At the r2SCAN meta-GGA level, rhombohedral PtTe (R-3m) shows a longitudinal speed of sound of 2.79 km/s, a transverse speed of sound of 1.48 km/s and a Debye temperature of 165 K.
According to r²SCAN, Reuss's bound, as under hydrostatic pressure, CsCl-type FeAl has a bulk modulus of 103 GPa. Experiment gives FeAl (Pm-3m) a bulk modulus of 138 GPa (298 K, isothermal).
At the BLYP level, triclinic AgBiP$_{2}$S$_{6}$ (P-1) (remark: it relaxed far from the starting structure) shows an energy of formation of -0.25 eV/atom.
According to G0W0 and the Bethe-Salpeter equation, for the lowest exciton, which may be dark or indirect, rocksalt RbF (on the r2SCAN structure) (remark: estimated for the indirect exciton, with the direct one at 8.57 eV) has a calculated optical gap of 8.47 eV. In the lab, RbF (Fm-3m) shows a band gap of 10.3 eV.
According to optB88-vdW, KGaSnSe4 (I222) has a calculated least direct gap of 1.39 eV. When KGaSnSe4 (γ, cubic, Pa-3) is measured, the band gap is 2.1 eV.
According to BLYP, trigonal Co$_{4}$Nb$_{2}$O$_{9}$ (P-3c1) (remark: in its own antiferromagnetic order) has a net moment of 0.00 μB/atom.
At the rVV10 level, BaPd(IO3)4 (P1) shows a volume of 16.7 Å³/atom. In the lab, BaPd(IO3)4 (P1) shows a volume of 16.60 Å³/atom (293 K, diffraction).
At the DFT-LDA level, tetragonal CeRu2Si2 (I4/mmm) shows a spin moment of Ce of 0.00 μB.
At the revTPSS level, Heusler Ru$_{2}$MnSi shows a volume of 12.5 Å³/atom.
According to r²SCAN0, α-BeH$_{2}$ has a calculated band gap of 7.79 eV.
At the PBEsol with its own U and V level, monoclinic NiPS$_{3}$ (C2/m) (on the r2SCAN+rVV10 structure) shows a spin moment of Ni of 1.51 μB. In experiments on it, the ordered moment is 1.05 μB (monoclinic layered honeycomb, for Ni, quoted from earlier experiment).
At the revPBE level, rhombohedral SnP$_{2}$S$_{6}$ (R3) (remark: it relaxed far from the starting structure) shows an energy of formation of -0.24 eV/atom.